| formula | symmetry | case | functional | V/N [A^3/atom] | experiment |
|---|---|---|---|---|---|
| monoclinic Nb$_{3}$NiSi$_{4}$ | No. 6 | - | MACE-MPA-0 (machine-learned potential) | 14.6 | - |
| rhombohedral Cd$_{7}$ZnS$_{4}$Te$_{4}$ | No. 160 | +3% uniaxial strain along [0001] | DFT (PBEsol) | 28.8 | - |
| NbW3CN3 | Cm | - | DFT (PBE) | 12.4 | - |
| marcasite-type RuSb2 | Pnnm | -2% biaxial strain in the (001) plane | rev-vdW-DF2 | 21.8 | unstrained RuSb2 (Pnnm): volume = 21.05 Å³/atom (diffraction) |
| monoclinic NaLiMn$_{3}$O$_{6}$ | No. 5 | - | SevenNet-0+D3(BJ) (machine-learned potential) | 11.0 | - |
| Ga3Al3As5Bi | P3m1 | - | GFN1-xTB (tight binding) | 25.1 | - |
| monoclinic In$_{3}$GaAl$_{2}$N$_{6}$ | No. 8 | +2.4% biaxial strain in the (001) plane | DFT (PBEsol) | 13.3 | - |
| monoclinic AuZnP$_{3}$ | No. 12 | +1.5% uniaxial strain along [100] | SevenNet-0 (machine-learned potential) | 19.0 | - |